Computed values

We ran DFT (r2SCAN) on SnZrPb2O6 (No. 160) and found that its hole mass (harmonic mean over directions) is 0.896 m_e and its energy relative to the P4mm structure is -16.52 meV/atom.
We ran MACE-MPA-0 (machine-learned potential) on PtCo2Fe3 (No. 123) (-2.25% (001) biaxial strain) and found that its energy relative to the unstrained cell is 2.251 meV/atom and its mean in-plane stress, positive in tension is -1.359 GPa.
We ran PBE+SOC on CdTi2Si (No. 47) (+5.4% [010]/[100] shear strain) and found that its density of states within about 0.2 eV of the Fermi level is 0.907 states/eV per atom and its mean Fermi velocity is 2.378 10⁵ m/s.
We ran DFT-PBEsol on Cs6Cl5Br (Cmmm) and found that its energy of formation is -2.0 eV per atom.
When Hf2ZrNb2N5 (R3m) is calculated with PET-OMAD-S (machine-learned potential), the volume is 11 Å³ per atom.
When Al2GaInN4 (No. 8) is calculated with vdW-DF2, the energy of formation is -1.0 eV per atom.
We ran PBE+D3(BJ) on AlTaCl8 (P2) (remark: doubtful) and found that its mean electron mass is 4.17 electron masses.
We ran DFT-PBEsol on CoMnB2 (No. 119) and found that its volume is 8 Å³ per atom.
We ran PET-OMat-S (machine-learned potential) on lanthanum yttrium oxide (No. 156) (under 7.5 GPa) and found that its volume is 14 Å³ per atom.
When hexagonal cadmium telluride is calculated with DFT-PBE, the lowest optical phonon at the zone centre (negative if imaginary) is 28.75 cm⁻¹.
When Au5Cu3 (No. 139) is calculated with DFT-PBEsol, the lattice constant a is 5.621 Å, the lattice constant c is 7.619 Å, the density is 16.22 g/cm³, the mean distance to the nearest neighbour is 2.753 Å, the shortest distance from Cu to its first shell of neighbours is 2.753 Å and the longest distance from Cu to its first shell of neighbours is 2.810 Å.
When RbSbP2 (No. 227) is calculated with DFT-PBEsol, the volume is 48 Å³ per atom.
When Ni3CoSi8 (No. 47) is calculated with revPBE (remark: doubtful), the density of states within about 0.4 eV of the Fermi level is 0.206 states/eV per atom.
When PbBaPBr (No. 25) (lattice fixed to that of BaPbPI) is calculated with hybrid DFT (HSE06), the computed smallest direct gap is 1.663 eV.
When Zr2LaKO6 (No. 25) is calculated with DFT-PBE, the lowest optical phonon at the zone centre (negative if imaginary) is 46.38 cm⁻¹, the mean electronic relative permittivity is 4.656 and the long-wavelength refractive index (mean over directions) is 2.158.
We ran CHGNet 0.3.0 (machine-learned potential) on CuPt (No. 221) (under 12 GPa) and found that its volume is 13 Å³ per atom.
When Pb2SbBr (No. 156) (-0.75% (0001) biaxial strain) is calculated with DFT (r2SCAN), the mean electron mass is 0.41 electron masses.
We ran SevenNet-l3i5 (machine-learned potential) on CaZn2O3 (C2) and found that its bulk modulus is 102 GPa.
When SnMg2SiO6 (No. 9) is calculated with MACE-MPA-0 (machine-learned potential), the volume is 12 Å³ per atom.
We ran DFT-PBE on Hf4ZrC4P (R3m) and found that its density of states within about 0.2 eV of the Fermi level is 0.147 states/eV per atom.
We ran DFT-PBE on a freestanding sheet of molybdenum trisulfide (uniaxially strained by +1.5% along a shortest lattice vector) (remark: doubtful: the cells may differ in a second way, such as a distortion that only some of them made, so their differences needn't come from the stated change) and found that its hole mass (harmonic mean over directions) is 3.796 m_e and its energy relative to the unstrained cell is 0.294 meV/atom.
We ran DFT-PBEsol on Mg2Co3Ni3C2 (P4mm) and found that its volume is 11 Å³ per atom.
When CrZr2HfN4 (No. 12) is calculated with PET-OMat-S (machine-learned potential), the bulk modulus is 242 GPa.
We ran DFT-PBE on barium zirconate (No. 99) (lattice fixed to that of BaTiO3) and found that its computed band gap is 3.6 eV. Measurements on unstrained BaZrO3 (perovskite, Pm-3m) find a band gap of 5.0 eV (powder, optical spectroscopy).
When Ti3C2F (No. 115) is calculated with DFT-PBE, the density of states within about 0.2 eV of the Fermi level is 0.831 states/eV per atom.
We ran DFT-PBE on Ga2Cu9Au (No. 156) (-1.6% (0001) biaxial strain) and found that its lattice constant a is 2.685 Å, its lattice constant c is 25.51 Å, its density is 9.469 g/cm³, its mean distance to the nearest neighbour is 2.594 Å, its shortest distance from Au to its first shell of neighbours is 2.685 Å and its longest distance from Au to its first shell of neighbours is 2.811 Å.
We ran DFT (r2SCAN) on Sn6PrLu (No. 123) (+0.8% (001) biaxial strain) and found that its net moment is 0.3 μB per atom.
We ran DFT-PBEsol on MnSrSi (No. 129) and found that its energy of formation is -0.3 eV per atom.
We ran DFT-PBEsol on iron telluride (No. 63) and found that its volume is 17 Å³ per atom. Measurements on FeTe (P63/mmc) find a volume of 17.67 Å³/atom (diffraction).
We ran hybrid DFT (HSE06) on Al2ScBiO6 (No. 121) and found that its computed band gap is 3.8 eV.
We ran SevenNet-0 (machine-learned potential) on TaSiC2 (No. 186) (remark: doubtful: it relaxed to a cell whose proportions differ from the given one's by over 8%; without LO-TO splitting) and found that its top optical phonon is 758 cm⁻¹.
We ran DFT-PBEsol on monoclinic hafnium oxide (No. 14) (under 9 GPa) and found that its lowest optical phonon at the zone centre (negative if imaginary) is 139.7 cm⁻¹, its mean electronic relative permittivity is 4.978 and its long-wavelength refractive index (mean over directions) is 2.231. Experiment gives HfO2 (monoclinic, P21/c) a refractive index of 1.88 (film, at 630 nm, sputtered 120 min, 410 nm thick, spectrophotometry). Experiment gives HfO2 (phase not stated) at ambient pressure an electronic permittivity of 4 (from refractive index squared).